First-principles data

tetragonal GeO8Zr3 [I-42m, No. 121]
functional: HSE12s
computed smallest valence-to-conduction band gap at the same k-point: 6.263 eV

triclinic Br2I4InNaSr2 [P1, No. 1]
functional: GAM
remark: doubtful: it includes the strain energy of another functional's geometry
E_form: -1.48 eV atom⁻¹

cubic MgO4Zn3 [P-43m, No. 215], pressure: 6 GPa
functional: GGA-PBEsol
lowest optical phonon frequency at Γ (imaginary shown as negative): 118.5 cm-1
mean phonon thermal conductivity κph at a temperature of 300 K: 30.55 W/mK
κl,avg (300 K, no isotope scattering): 33.80 W/mK

zinc-blende GaSb [F-43m], +2.4% shear strain between [001] and [110]
functional: r²SCAN
strain energy per atom: 2.253 meV atom⁻¹
τ: 1.043 GPa

orthorhombic Au3Cu2 [Immm, No. 71]
functional: GGA-PBEsol
electronic density of states near the Fermi level (within about 0.2 eV): 0.279 states/eV per atom

rhombohedral NiSn2 [R-3m, No. 166], in the AuSn2 lattice
functional: HSE06
computed band-gap energy: 0.00 eV

cubic PtTi3 [Pm-3n, No. 223]
functional: HSE06
cell volume per atom: 15.7 Å³/atom
expt.: volume = 15.91 Å³/atom (diffraction)

orthorhombic AlGaInP3 [C222_1, No. 20]
functional: evGW0@r2SCAN
computed band-gap energy: 2.16 eV

ullmannite-type IrSbSe [P2_13, No. 198]
functional: PET-OMAD-S (machine-learned potential)
B0: 134 GPa

cubic F6LaSc [Fm-3m, No. 225]
functional: HSE06
ρ: 2.992 g/cm³
average nearest-neighbor distance: 2.064 Å
lattice parameter a: 8.712 Å
mean distance between the scandium site and the 6 closest atoms: 2.026 Å

LiNaAl2S4 [I-4]
functional: G0W0+BSE
BSE refractive index at 589 nm: 2.146

tetragonal Ga3SiY6Zn2 [I4mm, No. 107]
functional: HSE12+SOC
electronic density of states near the Fermi level (within about 0.4 eV): 0.355 states/eV per atom

IrAl [Pm]
functional: r²SCAN
computed band-gap energy: 0.00 eV

tetragonal GaMoSb [I4mm, No. 107], in the MoAlSb lattice
functional: LDA
electronic density of states near the Fermi level (within about 0.2 eV): 0.202 states/eV per atom
average electron speed at the Fermi level: 3.429 10⁵ m/s

La2InN [P63/mmc]
functional: LAK
remark: doubtful: it includes the strain energy of another functional's geometry
E_form: -0.93 eV atom⁻¹

Ba4Hf3PbO12 [P4/mmm]
functional: mBJ
conduction-band effective mass: 0.55 m0

trigonal Cd5Hg3S5Se3 [P3m1, No. 156]
functional: LDA
computed band-gap energy: 0.00 eV

CO2 [I-4m2]
functional: r2SCAN+D3(BJ)
remark: without LO-TO splitting
highest-frequency Γ mode without LO–TO splitting: 1256 cm-1
expt.: CO2 (alpha-CO2 (cubic), Pa-3): highest zone-centre phonon = 2344 cm⁻¹ (film, 65 K, infrared transmission spectroscopy)

rhombohedral KLi2P [R-3m, No. 166]
functional: GGA-PBEsol
B0: 24 GPa

cubic GaIn3P4 [P-43m, No. 215]
functional: GGA-PBEsol
lowest optical phonon frequency at Γ (imaginary shown as negative): 65.12 cm-1
mean phonon thermal conductivity κph at a temperature of 300 K: 44.92 W/mK
κl,avg (300 K, no isotope scattering): 45.67 W/mK

tetragonal HfI8Th [I-4m2, No. 119]
functional: CAM-B3LYP+SOC
computed band-gap energy: 4.58 eV

rhombohedral FGaO [R3m, No. 160], pressure: 6 GPa
functional: r2SCAN+D3(BJ)
lowest optical phonon frequency at Γ (imaginary shown as negative): 217.1 cm-1

monoclinic Ga2InN4Sc [C2/m, No. 12]
functional: r²SCAN
ρ: 6.862 g/cm³
average nearest-neighbor distance: 2.164 Å
lattice parameter a: 10.33 Å
b lattice parameter: 3.139 Å
cell parameter along the c axis: 5.383 Å
conventional unit cell angle β: 100.0 degrees

rhombohedral GaLuSe2 [R-3m, No. 166]
functional: WC
B0: 45 GPa